With r²SCAN, we obtain for Ta2CrRu (P4/mmm) a density of states within about 0.2 eV of the Fermi level of 0.315 states/eV per atom and a mean Fermi velocity of 3.981 10⁵ m/s.
With PET-OMat-S (machine-learned potential), we obtain for InB5P6 (R3) a bulk modulus of 127 GPa.
Calculations on BaGa2Ge2 (I4/mmm) with PET-OMat-S (machine-learned potential) yield an elastic constant C44 of 10.43 GPa, a Poisson's ratio (Hill average) of 0.383, a longitudinal speed of sound in a polycrystal of 3.257 km/s, a transverse speed of sound in a polycrystal of 1.419 km/s and an elastic Debye temperature of 164.7 K.
Calculations on Ge3Si6C (R3m) with PBEsol yield a lowest optical phonon at the zone centre (negative if imaginary) of 60.72 cm⁻¹.
Calculations on WSTe (R3m) with r2SCAN+D3(BJ) yield a theoretical band gap of 0.74 eV.
With r²SCAN, we obtain for RbRhTe2 (R-3m) (on the lattice of KRhTe2) (remark: without LO-TO splitting) a top optical phonon of 199 cm⁻¹.
With r²SCAN, we obtain for YLaNi4Ga2 (P-6m2) a volume of 17.3 Å³ per atom.
With LDA, we obtain for SnGe3S2Se2 (R3m) (at 6 GPa) a volume of 19.4 Å³ per atom.
Calculations on RbLiCl2 (Cmcm) with BEEF-vdW yield a volume of 28.3 Å³ per atom.
Calculations on Al2S2ClBr (Cm) (+2.4% biaxial strain in the (010) plane, other dimensions held) with LDA yield a theoretical band gap of 3.10 eV.
With HSE06+BSE, we obtain for AlGa2AsO7 (Cm) a refractive index at 589 nm with excitons of 1.845.
With PET-OMat-S (machine-learned potential), we obtain for MgCd3S2Se2 (Fmm2) a volume of 27.2 Å³ per atom.
Calculations on In3Al2P5 (I-4m2) with HISS yield a theoretical band gap of 2.38 eV. Experimentally, In3Al2P5 (alloy, P63mc) has a band gap of 2.23 eV (nanostructure, 300 K, photoluminescence).
With PET-OMAD-S (machine-learned potential), we obtain for CsGaS2 (I4/mcm) a volume of 26.8 Å³ per atom. As measured, CsGaS2 (C2/c) has a volume of 30.83 Å³/atom (diffraction).
Calculations on La2CaTiO6 (R-3) with HSE06+BSE (remark: doubtful) yield a binding energy of the lowest direct exciton of 0.983 eV, an energy of the lowest bright exciton of 4.186 eV and a refractive index at 589 nm with excitons of 2.174.
With SCAN+rVV10, we obtain for WTi2C2Si (P63/mmc) a volume of 11.9 Å³ per atom.
Calculations on V2MoRu (Fm-3m) with PET-OMAD-S (machine-learned potential) yield a shear modulus (Hill average) of 111.0 GPa, a Young's modulus (Hill average) of 288.3 GPa, an elastic constant C11 of 431.6 GPa, an elastic constant C12 of 143.3 GPa, an elastic constant C44 of 93.04 GPa and a Poisson's ratio (Hill average) of 0.299.
Calculations on Sc3Bi2S (Immm) with HSE06 yield a density of states within about 0.2 eV of the Fermi level of 0.320 states/eV per atom.
With PBEsol, we obtain for PdCu4Bi (F-43m) (on the lattice of PdCu4Sb) a theoretical band gap of 0.00 eV.
Calculations on VCo3Se4 (P-43m) with r²SCAN (remark: without LO-TO splitting) yield a top optical phonon of 358 cm⁻¹.
With r2SCAN+D3(BJ), we obtain for Cd2Zn2SSe3 (P3m1) a lowest optical phonon at the zone centre (negative if imaginary) of 27.47 cm⁻¹, a mean electronic relative permittivity of 6.125 and a long-wavelength refractive index (mean over directions) of 2.475.
With r2SCAN+D3(BJ), we obtain for AuGaTe2 (P1) (-1% biaxial strain in the (001) plane) a lowest optical phonon at the zone centre (negative if imaginary) of 27.03 cm⁻¹.
Calculations on Ba2Zn2SiIn (P-6m2) with LDA yield a theoretical band gap of 0.00 eV.
Calculations on Sr3Ca5As4 (C2) with PBEsol yield a transverse speed of sound in a polycrystal of 2.650 km/s and an elastic Debye temperature of 286.1 K.
With LDA (VWN), we obtain for HfPd2Mn (I4/mmm) a net moment of 0.88 μB per atom.
Calculations on Sn2Ge2S3Se (Cm) (-2% biaxial strain in the (001) plane) with PET-OMat-S (machine-learned potential) yield a lowest optical phonon at the zone centre (negative if imaginary) of 56.60 cm⁻¹.
Calculations on YZr2Au (P4mm) (on the lattice of YZr2Ni) with r²SCAN yield a theoretical band gap of 0.00 eV.
With PBEsol, we obtain for Ga3BP3Sb (Amm2) a longitudinal speed of sound in a polycrystal of 5.918 km/s, a transverse speed of sound in a polycrystal of 3.499 km/s and an elastic Debye temperature of 428.5 K.
Calculations on In2Al3As2Sb3 (R3m) (-4.5% biaxial strain in the (0001) plane) with r²SCAN (remark: without LO-TO splitting) yield a top optical phonon of 377 cm⁻¹.
Calculations on FeAuF6 (R-3) (-0.8% biaxial strain in the (10-10) plane) with BLYP yield a largest spin moment on one atom of 3.765 μB.
With PET-OMAD-S (machine-learned potential), we obtain for In2Ga2AlAs5 (R3m) a bulk modulus of 59 GPa.
With MACE-MPA-0+D3(BJ) (machine-learned potential), we obtain for RbK3Zn2Se4 (Cm) a bulk modulus of 26 GPa.